First-principles data

Ga2In2N3As in Pm / PET-OMAD-S (machine-learned potential) / formation energy per atom: -0.07 eV per atom
Nb3Se in Pm-3n / vdW-DF3-opt1 / formation energy per atom: -0.23 eV per atom
Pt3Pd3Nb2 in C222 / rev-vdW-DF2 / formation energy per atom: -0.56 eV per atom
BaAlBSnO6 in R3 / PBEsol / formation energy per atom: -2.41 eV per atom
TiRuAl2 in P4/mmm / PBEsol / formation energy per atom: -0.51 eV per atom
Mo2WH3 in Cmcm / LDA / formation energy per atom: -0.13 eV per atom
InTl3K2Br6 in C2 / revTPSS (remark: doubtful: it includes the strain energy of another functional's geometry) / formation energy per atom: -1.16 eV per atom
orthorhombic Ta3N5 / HSE06 / formation energy per atom: -1.15 eV per atom; vs expt.: formation enthalpy -849.8 kJ/mol (powder, high-temperature oxide melt drop solution calorimetry)
AgPtCu in P4/nmm / optB88-vdW / formation energy per atom: -0.06 eV per atom
Al4SrBaS4Se4 in C222 / PBEsol / formation energy per atom: -1.38 eV per atom
Sr3BrCl5 in Amm2 / PBEsol / formation energy per atom: -2.50 eV per atom
ZnMgSe2 in P3m1 / PBEsol / formation energy per atom: -0.92 eV per atom
VWB4 in Immm / RPA@PBEsol (remark: doubtful: it includes the strain energy of another functional's geometry) / formation energy per atom: -0.40 eV per atom
IrMoGeSi in Cmmm / optPBE-vdW / formation energy per atom: -0.12 eV per atom
HfSn2GeP4 in Cm / r2SCAN-L / formation energy per atom: -0.11 eV per atom
LaMn2Sb2 in P-3m1 / HSE06 / formation energy per atom: -0.73 eV per atom
TaNiGa in I4mm / HSE06 / formation energy per atom: -0.32 eV per atom
ZnPd2Sc3 in P4/mmm / r2SCAN / formation energy per atom: -0.77 eV per atom
AsP7 in P1 / r2SCAN+D3(BJ) / formation energy per atom: 0.01 eV per atom
Cu2CaSi2N in I4/mmm / LDA (remark: doubtful: it includes the strain energy of another functional's geometry) / formation energy per atom: -0.61 eV per atom
MgAg2SnS4 in I-4 / r2SCAN / formation energy per atom: -0.69 eV per atom
BaMg4O5 in C2/m / r2SCAN / formation energy per atom: -2.73 eV per atom
Mg5Sn3Se8 in R-3m / HSE06 / formation energy per atom: -0.96 eV per atom
ReO3-type ZrCaF6 / PET-MAD-S 1.6+D3(BJ) (machine-learned potential) / formation energy per atom: -4.12 eV per atom